r2SCAN meta-GGA run on CdHg5Te6 in #1 finished: hole mass (harmonic mean over directions) = 0.583 m_e
DFT (PBEsol) run on Zn6SSe5 in P3m1 finished: mean electron mass = 0.10 electron masses
PBE+D3(BJ) run on ZrTiSe4 in P2/m, -1.5% biaxial strain in the (100) plane (remark: doubtful) finished: density of states within about 0.2 eV of the Fermi level = 0.238 states/eV per atom
MS2 run on Sn2GeTe3 in #164, -1% (0001) biaxial strain finished: mean in-plane stress, positive in tension = -0.776 GPa
SevenNet-l3i5 (machine-learned potential) run on GaAl2B2N5 in #160 finished: lowest optical phonon at the zone centre (negative if imaginary) = 109.3 cm⁻¹
DFT (PBE) run on MgZnO2 in P-4m2 (remark: without LO-TO splitting) finished: top optical phonon = 517 cm⁻¹
GLLB-SC run on ScInYGaN4 in #10, +1.6% strain applied along the [100] axis finished: calculated band gap = 0.77 eV
HSE06@PBE run on LaSn2TaO6 in #12 finished: calculated smallest direct gap = 3.017 eV
SCAN run on HfGeO4 in P-4m2, at 20 GPa finished: calculated band gap = 2.15 eV
DFT (PBEsol) run on CaZrNi4Ge4 in C2/m, +0.5% biaxial strain in the (100) plane finished: calculated band gap = 0.00 eV
DFT (PBEsol) run on BaPbS2 in #166, uniaxially strained by -3% along [11-20], zero transverse strain finished: energy relative to the unstrained cell = 7.585 meV/atom, uniaxial stress, positive in tension = -2.797 GPa
PBE0@PBE run on ordered In0.5Al0.5Sb in #160, at p = 8 GPa finished: calculated smallest direct gap = 2.327 eV
DFT (PBE) run on disilver selenide in #139 (remark: without LO-TO splitting) finished: top optical phonon = 68 cm⁻¹
DFT (PBEsol) run on Ba2ZrTe4 in I4/mmm, -2.4% biaxial strain in the (001) plane finished: energy relative to the unstrained cell = 12.51 meV/atom, mean in-plane stress, positive in tension = -2.318 GPa
PET-OMAD-S (machine-learned potential) run on InAlTe3 in #148 finished: elastic constant C44 = 7.90 GPa, Poisson's ratio (Hill average) = 0.389, longitudinal speed of sound in a polycrystal = 3.356 km/s, transverse speed of sound in a polycrystal = 1.431 km/s, elastic Debye temperature = 156.6 K
r2SCAN meta-GGA run on Sr3SbFeO6 in #167 finished: net moment = 0.42 μB per atom
PET-OMAD-S (machine-learned potential) run on In2Ga5N2Sb5 in #8 (remark: doubtful: it relaxed to a cell whose proportions differ from the given one's by over 8%; without LO-TO splitting) finished: top optical phonon = 606 cm⁻¹
AM05 run on fluorite-type CoSi2 in Fm-3m, -4.5% biaxial strain in the (001) plane finished: volume = 12.1 Å³ per atom [measured: unstrained CoSi2 (Fm-3m): volume 12.87 Å³/atom (diffraction)]
DFT (PBE) run on MoCoB in #62, under biaxial strain of +1% in the (010) plane, other dimensions fixed finished: calculated band gap = 0.00 eV
DFT (PBEsol) run on cubic double perovskite barium yttrium niobate finished: shear modulus (Hill average) = 82.14 GPa, Young's modulus (Hill average) = 208.1 GPa, elastic constant C11 = 299.4 GPa, elastic constant C12 = 73.06 GPa, elastic constant C44 = 66.14 GPa [measured: Young's modulus 217 GPa (nanoindentation)]
PET-OMat-S (machine-learned potential) run on ordered Sn0.4Si0.6C in #156 (remark: without LO-TO splitting) finished: top optical phonon = 856 cm⁻¹
DFT (PBEsol) run on Zn4ZrP2As2 in #123, +2% (001) biaxial strain finished: density of states within about 0.2 eV of the Fermi level = 0.164 states/eV per atom, energy relative to the unstrained cell = 6.973 meV/atom, mean in-plane stress, positive in tension = 2.965 GPa
DFT (PBEsol) run on Ba2ZrTiO6 in #123, +1.5% [001]/[100] shear strain finished: mean electron mass = 0.60 electron masses
PET-MAD-S 1.6 (machine-learned potential) run on B1 silver monochloride finished: volume = 21.5 Å³ per atom [measured: volume 21.33 Å³/atom (diffraction)]